Calculated properties

At the DFT-PBEsol level, AgBiF4 (P4/mmm) (remark: doubtful: two programs disagree under PBEsol) shows a static dielectric constant of 26.3.
According to DFT-PBEsol, NaMg2AlS4 (I-42m) has a static dielectric constant of 6.9.
At the r²SCAN+D4 level, SrCdS2O8 (R-3) (using the SrMgS2O8 cell parameters) shows a static dielectric constant of 7.6.
According to r²SCAN+D3(BJ), LiIrO2 (R-3m) has a static dielectric constant of 52.2.
At the DFT-PBEsol level, KSnAs (R3m) (remark: doubtful) shows a static dielectric constant of 13.4.
At the DFT-PBEsol level, LuGaAl2O6 (R3m) shows a static dielectric constant of 15.8.
At the DFT-PBEsol level, Cd2Zn3S3Se2 (Imm2) (remark: doubtful) shows a static dielectric constant of 10.1.
At the DFT-PBEsol level, Mg3CdO4 (Pmmm) (+1.5% uniaxial strain along [100]) shows a static dielectric constant of 18.2.
At the DFT-PBEsol level, Ba3SrCl4Br4 (I4mm) shows a static dielectric constant of 8.1.
According to DFT-PBEsol, CsLiGeF6 (P312) (using the RbLiGeF6 cell parameters) has a static dielectric constant of 5.2.
At the DFT-r2SCAN level, KF2 (R-3m) shows a static dielectric constant of 7.0.
At the DFT-PBEsol level, Cs3KAg2P2 (Pm) (remark: doubtful) shows a static dielectric constant of 13.3.
At the DFT-r2SCAN level, Cs2PdF3Cl (Amm2) shows a static dielectric constant of 5.2.
At the r²SCAN+D3(BJ) level, Rb2SrSnS4 (I-42m) shows a static dielectric constant of 8.0.
According to DFT-PBEsol, Mg3BeSe4 (P-43m) has a static dielectric constant of 7.7.
According to r²SCAN+D3(BJ), Ba2ZrPdO6 (Fm-3m) has a static dielectric constant of 22.9.
At the DFT-r2SCAN level, Ba3Hf2O7 (I4/mmm) ((100)-plane biaxial strain: +1.5%) shows a static dielectric constant of 34.8.
According to DFT-r2SCAN, cristobalite-type GeO2 (P4_12_12) (uniaxial [100] strain of +2.25%, laterally clamped) has a static dielectric constant of 5.3. Measurements on unstrained GeO2 (P42/mnm) find a static permittivity of 14.5 (single crystal, in the basal plane, infrared reflectance).
According to DFT-r2SCAN, NaLiZrF6 (P312) has a static dielectric constant of 8.2.
At the DFT-PBEsol level, CdAlSbTe (Cm) (remark: doubtful) shows a static dielectric constant of 12.8.
At the DFT-PBEsol level, CsCaCO3F (P-6m2) shows a static dielectric constant of 9.7.
According to DFT-r2SCAN, SrCaHf2O6 (Pmc2_1) has a static dielectric constant of 28.9.
At the DFT-PBEsol level, SrPbCl4 (P4/mmm) shows a static dielectric constant of 17.5.
At the DFT-PBEsol level, KNaHOCl (Pm) shows a static dielectric constant of 6.9.
According to DFT-r2SCAN, Be2CdZn2S5 (R3m) (pressurized to 8 GPa) has a static dielectric constant of 7.9.
According to DFT-r2SCAN, Cu2SiS2Te (Imm2) (remark: doubtful) has a static dielectric constant of 10.6.
According to DFT-r2SCAN, Ca6ZrSe8 (Fm-3m) ((111)-plane biaxial strain: +1.2%) has a static dielectric constant of 12.7.
According to DFT-r2SCAN, Li2CdSnS4 (I-42m) ((001)-plane biaxial strain: +3%) has a static dielectric constant of 8.1.
According to DFT-r2SCAN, SrCaZr2O6 (Pmc2_1) has a static dielectric constant of 35.6.
At the DFT-r2SCAN level, LaBiAl2O6 (R3) ((0001)-plane biaxial strain: +2%) shows a static dielectric constant of 64.0.
According to DFT-r2SCAN, LiCaCoH6 (F-43m) ((110)-plane biaxial strain: -1%) has a static dielectric constant of 11.7.
At the DFT-PBEsol level, HgBe3S3Se (R3m) (uniaxial [11-20] strain of +2%, laterally clamped) (remark: doubtful) shows a static dielectric constant of 10.7.